Calculated properties

compound  space group  functional  volume [Å³/atom]  experimental value
Cu₃PtHo₄  Im3̄m  DFT (r2SCAN)  20.1  -
cubic Hf3N4  I-43d  r²SCAN+rVV10  10.7  volume = 10.75 Å³/atom (diffraction)
Pb9TiO11  P4  r²SCAN+rVV10  18.1  -
CaSrCl₄  I4₁/a  r²SCAN+rVV10  26.4  -